Formula; Space group; Case; experiment; Method; Remark; Result
SnTiPbSrO6; No. 99; -; -; PBEsol; doubtful; hole mass (harmonic mean over directions) 1.361 m_e
AlGaIn2O6; No. 187; -1.5% biaxial strain in the (0001) plane; -; PBEsol; doubtful; hole mass (harmonic mean over directions) 2.050 m_e
α-PbCsBr3; -; +1.5% shear strain between [001] and [110]; unstrained PbCsBr3 (Pnma): hole mass 0.24 m_e (single crystal, angle-resolved photoelectron spectroscopy); PBE+SOC; -; "hole mass (harmonic mean over directions) 0.118 m_e; energy relative to the unstrained cell 0.125 meV/atom; shear stress 0.061 GPa"
orthorhombic SiSe2; -; +1.5% biaxial strain in the (100) plane; -; GLLB-SC; -; hole mass (harmonic mean over directions) 1.384 m_e
InAl2N3; Cmc21; -1.5% uniaxial strain along [001]; -; r2SCAN+rVV10; -; hole mass (harmonic mean over directions) 0.778 m_e
AlB5P6; No. 8; +1.6% uniaxial strain along [100]; -; GFN1-xTB (tight binding); -; "hole mass (harmonic mean over directions) 0.222 m_e; energy relative to the unstrained cell 2.460 meV/atom; uniaxial stress, positive in tension 3.644 GPa"
α-Ga2O3; No. 167; -2% uniaxial strain along [0001]; -; GLLB-SC; -; hole mass (harmonic mean over directions) 1.716 m_e
Hf2PbCaO6; No. 123; -; -; LDA; doubtful; hole mass (harmonic mean over directions) 1.789 m_e
TiZrHf2O8; No. 8; at 8 GPa; -; r²SCAN; -; hole mass (harmonic mean over directions) 2.526 m_e
GaBN2; No. 189; at 2 GPa; -; r2SCAN+rVV10; -; hole mass (harmonic mean over directions) 1.153 m_e
W4S5Se3; Pm; +3% biaxial strain in the (001) plane; -; r2SCAN+D3(BJ); -; "hole mass (harmonic mean over directions) 0.621 m_e; energy relative to the unstrained cell 27.92 meV/atom; mean in-plane stress, positive in tension 7.595 GPa"
Sc2S2Se; No. 164; -; -; PBE+D3(BJ); doubtful; hole mass (harmonic mean over directions) 1.169 m_e
ZrSiO4; No. 31; -; -; SCAN; -; hole mass (harmonic mean over directions) 1.838 m_e
Ga4SeS3; No. 156; -; -; r2SCAN+D3(BJ); -; hole mass (harmonic mean over directions) 0.433 m_e
SnSiC2; P63mc; -0.75% uniaxial strain along [11-20]; -; LDA; -; hole mass (harmonic mean over directions) 0.514 m_e
SiGe; No. 44; -0.5% biaxial strain in the (010) plane; -; vdW-DF2; -; hole mass (harmonic mean over directions) 0.149 m_e